Task: estimate the r2SCAN+SOC result for Y2GeS in R-3m, rhombohedral.
Answer: ΔH_f -1.7 eV/atom

Q: What does r2SCAN give for L12 Ni3Sn in Pm-3m (remark: doubtful)?
A: The room-temperature resistivity is 36 μΩ·cm.
Experiment gives Ni3Sn (P63/mmc) a resistivity of 6.5 μΩ cm (single crystal, 300 K, resistivity with current along c).